First-principles data

At the GGA-PBEsol level, TaSiC2 (P3m1) shows a volume of 12.2 Å³ per atom.
According to SevenNet-l3i5+D3(BJ) (machine-learned potential), Zr6TiGeO16 (C2, #5) (under biaxial strain of -2.4% in the (001) plane) has a volume of 11.1 Å³ per atom.
According to PET-OMat-S (machine-learned potential), La2CuTiO6 (P4/mmm, #123) (pressure: 6 GPa) has a volume of 11.8 Å³ per atom.
According to DFT-LDA, SnZnO2 (P4mm, #99) has a volume of 16.1 Å³ per atom.
At the DFT-LDA level, WMoSe4 (P-3m1, #164) shows a volume of 19.8 Å³ per atom.
At the r2SCAN meta-GGA level, AlGaSbAs (Cm) shows a volume of 26.0 Å³ per atom.
According to PBE+D3(BJ), SbVTe4 (Pmn21, #31) has a volume of 26.1 Å³ per atom.
According to PET-MAD-S 1.6 (machine-learned potential), CsScCl4 (P42/nmc, #137) (under biaxial strain of +1% in the (001) plane) has a volume of 39.1 Å³ per atom.
Measurements on CdIn2O4 (Fd-3m) find a volume of 13.75 Å³/atom (diffraction). At the PET-MAD-S 1.6 (machine-learned potential) level, spinel CdIn2O4 shows a volume of 13.9 Å³ per atom.
According to PET-OMat-S (machine-learned potential), WTa3O8 (Cm, #8) (pressure: 6 GPa) has a volume of 13.5 Å³ per atom.
At the SevenNet-0 (machine-learned potential) level, In4SbAs2P (P-42m, #111) (under biaxial strain of -3% in the (110) plane) shows a volume of 29.6 Å³ per atom.
According to GGA-PBEsol, SnGe (F-43m) has a volume of 28.5 Å³ per atom.
According to SevenNet-l3i5 (machine-learned potential), Pb3TiO5 (I4/mcm, #140) has a volume of 16.3 Å³ per atom.
At the DFT-LDA level, YLiS2O8 (Amm2) (at 10 GPa) shows a volume of 10.2 Å³ per atom.
At the GGA-PBE level, ZnHgSTe (P4/mmm, #123) shows a volume of 23.5 Å³ per atom.
According to GGA-PBE, WIr3O8 (Cmmm, #65) has a volume of 11.2 Å³ per atom.
At the PET-OMat-S (machine-learned potential) level, MoSiC2 (P63mc, #186) shows a volume of 11.6 Å³ per atom.
According to SevenNet-l3i5 (machine-learned potential), KNa2Cl3 (Immm) has a volume of 26.3 Å³ per atom.
At the GFN1-xTB (tight binding) level, SnSi4Ge5 (R3m, #160) ([0001] axis strained uniaxially by +0.8%) shows a volume of 24.1 Å³ per atom.
Experimentally, GeTe (Fm-3m) has a volume of 26.81 Å³/atom (diffraction). At the GGA-PBEsol level, alpha-GeTe shows a volume of 26.1 Å³ per atom.
According to r2SCAN meta-GGA, HfVO4 (Pc) (-2% biaxial strain in the (001) plane) has a volume of 10.3 Å³ per atom.
At the GGA-PBE level, Au4In2Pd3Sb3 (P3m1, #156) shows a volume of 23.7 Å³ per atom.
At the EAM (force field) level, CoFe3 (P4/mmm, #123) shows a volume of 11.5 Å³ per atom.
At the r2SCAN meta-GGA level, Al3BN4 (P3m1, #156) shows a volume of 9.3 Å³ per atom.